Simulation summary

crystal	space group	system	expt.	theory	remark	result
Ti2TaNbN4	R3m, rhombohedral	under biaxial strain of +1.6% in the (0001) plane, other dimensions fixed	-	DFT-LDA	-	density of states within about 0.2 eV of the Fermi level 0.447 states/eV per atom
TaTi3Si2Ge2	Pmmm, orthorhombic	+3% [010] uniaxial strain	-	optB88-vdW	-	density of states within about 0.2 eV of the Fermi level 0.586 states/eV per atom
full-Heusler FeCo2Ge	-	under an applied pressure of 7.5 GPa	-	DFT-LDA	doubtful	density of states within about 0.2 eV of the Fermi level 0.994 states/eV per atom; spin polarisation near the Fermi level -58.64 %
TiNbN2	P4/mmm, tetragonal	under uniaxial strain of +1% in the [110] direction, other dimensions fixed	-	DFT (PBE)	-	density of states within about 0.2 eV of the Fermi level 0.460 states/eV per atom; mean Fermi velocity 7.951 10⁵ m/s; energy relative to the unstrained cell 1.750 meV/atom; uniaxial stress, positive in tension 6.101 GPa
InNiPdSn	P3m1, trigonal	in the AgNiPdSn lattice	-	DFT (PBE)	-	density of states within about 0.2 eV of the Fermi level 0.608 states/eV per atom; mean Fermi velocity 4.722 10⁵ m/s
BaTiTe3	P63/mmc, hexagonal	(0001) plane strained biaxially by -1%	-	DFT (PBEsol)	-	density of states within about 0.2 eV of the Fermi level 0.454 states/eV per atom
In2PbHfO4	P-3m1, trigonal	-	-	DFT (r2SCAN)	doubtful: it relaxed to a cell whose proportions differ from the given one's by over 8%	density of states within about 0.2 eV of the Fermi level 0.256 states/eV per atom
CuO	F-43m	-	CuO (C2/c): shear modulus = 47 GPa (polycrystal, measured elastic data extrapolated to full density), Young's modulus = 125 GPa (polycrystal, measured elastic data extrapolated to full density)	DFT-LDA	-	density of states within about 0.2 eV of the Fermi level 1.091 states/eV per atom; mean Fermi velocity 2.946 10⁵ m/s; shear modulus (Hill average) 19.29 GPa; Young's modulus (Hill average) 55.85 GPa; elastic constant C11 187.9 GPa; elastic constant C12 173.7 GPa